| crystal | space group | system | functional | remark | result | experimental value |
|---|---|---|---|---|---|---|
| SnTiCa2O6 | Pmm2 | - | r2SCAN meta-GGA | doubtful | electron effective mass 1.08 m₀ | - |
| ZnHgCdTe3 | P3m1 | ε_biax = -3.6% in the (0001) plane, all other strains zero | Stillinger-Weber (force field) | - | wavenumber of the lowest-lying optical phonon at the Brillouin zone centre (negative if imaginary) 37.43 cm⁻¹ | - |
| LaPt5 | P6/mmm | - | DFT (PBE) | - | DOS near E_F (about ±0.2 eV) 0.754 states/eV per atom | - |
| InNb2C MAX phase | - | -0.75% equibiaxial strain in (11-20) | DFT (PBEsol) | - | DOS near E_F (about ±0.2 eV) 0.437 states/eV per atom; strain-induced change in total energy 2.214 meV atom⁻¹; ⟨σ_∥⟩ (tension positive) -2.758 GPa | - |
| ZrSi3C4 | Pm | at 3 gigapascals | DFT (PBE) | - | DOS near E_F (about ±0.2 eV) 0.239 states/eV per atom | - |
| MgSnBi2 | R3m | - | PET-MAD-S 1.6 (machine-learned potential) | - | formation energy per atom 0.0 eV/atom | - |
| Al8C3Si3 | C2/m | - | SevenNet-0 (machine-learned potential) | doubtful: it relaxed to a cell whose proportions differ from the given one's by over 8% | bulk modulus B_0 83 GPa | - |
| Al4NPAs2 | I-4 | - | r2SCAN meta-GGA | - | crystallographic density D_x 3.434 g/cm^3; mean nearest-neighbor separation 2.125 angstrom; lattice constant a 5.305 angstrom; unit cell dimension c 10.40 angstrom; average Al-site bond length (first coordination sphere) 1.952 angstrom | - |
| ordered Ga0.5Al0.5P | P3m1 | - | DFT (PBE) | doubtful | C11 149.6 GPa; C12 51.07 GPa; Hill-averaged Poisson ratio 0.249; aggregate compressional wave velocity V_P 6.737 km/s | - |
| HfCaO2F2 | R3m | -1.6% uniaxial strain parallel to [11-20] | DFT-LDA | - | unit cell dimension c 18.14 angstrom; crystallographic density D_x 6.912 g/cm^3; mean nearest-neighbor separation 2.118 angstrom; smallest first-neighbour distance of oxygen 1.951 angstrom; longest O–neighbour distance in the first coordination sphere 2.655 angstrom; mean transverse strain ε_trans 0.557 % | - |
| Pd5Co2Mn | Pm | - | MACE-MPA-0 (machine-learned potential) | without LO-TO splitting | top zone-centre optical mode 233 cm⁻¹ | - |
| B3 ZnO | - | - | r2SCAN+D3(BJ) | - | cell volume per atom 12 Å³/atom | ZnO (P63mc): volume = 11.80 Å³/atom (diffraction) |
| InGaSe2 | - | sheet, -0.75% biaxial strain in its plane | DFT (PBEsol) | without LO-TO splitting | top zone-centre optical mode 276 cm⁻¹ | - |
| Cu2Au | I4/mmm | +1% uniaxial strain parallel to [110] | DFT (PBEsol) | - | lattice constant a 3.067 angstrom; crystallographic density D_x 13.47 g/cm^3; mean nearest-neighbor separation 2.538 angstrom; smallest first-neighbour distance of copper 2.488 angstrom; mean transverse strain ε_trans -0.337 % | - |
| PtSn2Se6 | P-3m1 | +1.2% uniaxial strain parallel to [11-20] | DFT-LDA | - | calculated band gap 0.0 eV | - |
| ordered Sn0.2Ge0.4Si0.4 | Cm | ε_biax = +1.5% in the (001) plane, all other strains zero | HSE06@PBE | - | calculated E_g (direct) 0.979 eV | - |
| Ga6NP5 | C222 | -1.2% equibiaxial strain in (001) | PW91 | doubtful | electron effective mass 0.11 m₀ | - |
| WC-type NbN | - | - | DFT (PBE) | - | cell volume per atom 11 Å³/atom | volume = 10.44 Å³/atom (diffraction) |
| CrSi2 | P6_422 | at 4.5 gigapascals | PET-OMat-S+D3(BJ) (machine-learned potential) | without LO-TO splitting | top zone-centre optical mode 505 cm⁻¹ | CrSi2 (P6422) at ambient pressure: highest zone-centre phonon = 456 cm⁻¹ (single crystal, 295 K, circularly polarised Raman) |
| Pt4S4SeTe3 | R3m | - | DFT (PBE) | - | harmonic average of the effective mass of holes over crystal directions 1.151 m₀ | - |
| MgGeO3 ilmenite | - | uniaxial [11-20] strain of +1.5%, laterally clamped | PET-MAD-S 1.6 (machine-learned potential) | - | strain-induced change in total energy 2.492 meV atom⁻¹; longitudinal stress in uniaxial tension (+) or compression (−) 5.423 GPa | - |
| Pd2CaAs2 | I4/mmm | +2% equibiaxial strain in (001) | DFT (PBEsol) | - | out-of-plane strain normal to (001) -2.197 % | - |
| BiTlTeSe | C2/m | - | AM05 | - | electron effective mass 0.10 m₀ | - |
| SnSi2 | P3m1 | - | MS2 | - | DOS near E_F (about ±0.4 eV) 0.056 states/eV per atom | - |
| Al6GaInN8 | Pm | - | DFT (PBEsol) | - | formation energy per atom -1.2 eV/atom | - |
| VGe3 | Pm-3n | - | DFT (PBEsol) | - | magnetization M 0.4 μB/atom | - |
| MnBiO3 | P4mm | at 6 gigapascals | DFT (PBEsol) | - | lattice constant a 3.819 angstrom; unit cell dimension c 3.893 angstrom; crystallographic density D_x 9.120 g/cm^3; mean nearest-neighbor separation 2.001 angstrom; average nearest-neighbor distance at the 5-coordinate Mn site 1.913 angstrom | MnBiO3 (perovskite) at ambient pressure: density = 8.43 g/cm³ (from unit-cell volume) |
| Li8VO6 | R-3 | +2% biaxial strain in the (0001) plane, other dimensions held | DFT (PBE) | doubtful | DOS near E_F (about ±0.4 eV) 0.235 states/eV per atom; DOS spin polarization near E_F 99.31 % | - |
| ScGaO3 | R3m | constrained to the GaAlO3 lattice | DFT (PBEsol) | - | calculated band gap 2.9 eV | - |
| AgAu3Pd4 | C2/m | ε_biax = +3% in the (100) plane, all other strains zero | DFT (PBE) | - | calculated band gap 0.0 eV | - |
| ZnMnCa2O6 | P4/mmm | - | DFT (PBEsol) | - | crystallographic density D_x 4.564 g/cm^3; mean nearest-neighbor separation 1.993 angstrom; lattice constant a 3.727 angstrom; unit cell dimension c 7.764 angstrom; average nearest-neighbor distance at the 6-coordinate Zn site 1.936 angstrom | - |
| PbB2SnO6 | R-3 | - | HSE06@PBE | - | calculated band gap 4.8 eV | - |